Computed values

* AlFBrI (No. 160): r²SCAN+D3(BJ) lowest optical phonon at the zone centre (negative if imaginary) -192.9 cm⁻¹
* ZnCu2SiSe2Te2 (No. 42), uniaxial strain ε = -1% along [001]: hybrid DFT (HSE06) volume 24 Å³ per atom
* AuRbH2I4 (No. 23): DFT (r2SCAN) (remark: without LO-TO splitting) top optical phonon 646 cm⁻¹
* Pd2SrGeP (No. 107): MACE-MPA-0 (machine-learned potential) bulk modulus 78 GPa
* ordered Ta2.5Nb1.5Pt (No. 38): MACE-MPA-0 (machine-learned potential) bulk modulus 199 GPa
* GaRbCs2F6 (No. 12): HSE06+BSE binding energy of the lowest direct exciton 1.715 eV, energy of the lowest bright exciton 7.333 eV, refractive index at 589 nm with excitons 1.561
* SnIn2S5 (No. 1): DFT (PBEsol) mean electron mass 0.24 electron masses
* ordered Cs0.25Rb0.5K0.25F (No. 44): DFT (r2SCAN) energy of formation -2.8 eV per atom
* Lu4CS3 (No. 139): PET-OMAD-S (machine-learned potential) bulk modulus 100 GPa
* Cu2LiSbS4 (No. 121): hybrid DFT (HSE06) computed band gap 1.5 eV
* CdLiPTe4 (No. 82): DFT (r2SCAN) volume 34 Å³ per atom
* YSc4N5 (No. 87): GAM energy of formation -1.2 eV per atom
* Cu2O (No. 227): DFT (r2SCAN) energy relative to the Pn-3m structure 214.7 meV/atom
* Ge4C (No. 160), +2% (0001) biaxial strain: DFT (r2SCAN) volume 19 Å³ per atom
* CuAl2-type Fe2B: DFT (r2SCAN) volume 9 Å³ per atom [measured: volume 9.24 Å³/atom (diffraction)]
* CuCa2S3 (No. 71): SevenNet-l3i5 (machine-learned potential) lowest optical phonon at the zone centre (negative if imaginary) 77.80 cm⁻¹
* YKS2 (No. 166), +2% (11-20) biaxial strain: DFT (LDA) lowest optical phonon at the zone centre (negative if imaginary) 100.8 cm⁻¹
* SnZnF6 (No. 148), +3% (0001) biaxial strain: DD-RSH-CAM computed band gap 10.8 eV
* PtSi (No. 129): DFT (PBEsol) volume 14 Å³ per atom [measured: PtSi (Pnma): volume 14.95 Å³/atom (diffraction)]
* Mg2SrH6 (No. 123), at 8 GPa: optB86b-vdW volume 11 Å³ per atom
* InGa5Sb6 (P3m1), -3% biaxial strain in the (10-10) plane, other dimensions held: HSE12s computed smallest direct gap 0.303 eV, energy relative to the unstrained cell 23.86 meV/atom, mean in-plane stress, positive in tension -4.576 GPa
* GaSb, +2.4% (111) biaxial strain: sX-LDA (remark: doubtful: the gap is so narrow that the bands may be crossed or inverted) computed band gap 0.1 eV [measured: unstrained GaSb (cubic, F-43m): band gap 0.7 eV (300 K)]
* ordered CuBr1.5Cl0.5 (No. 6), cell parameters taken from Ag2Br3Cl: PBEsol+D3(BJ) net moment 0.2 μB per atom
* PtIr2Zr (No. 123): HSE12s elastic constant C13 205.2 GPa, elastic constant C33 470.3 GPa, elastic constant C44 219.3 GPa, Poisson's ratio (Hill average) 0.241, longitudinal speed of sound in a polycrystal 5.439 km/s, transverse speed of sound in a polycrystal 3.176 km/s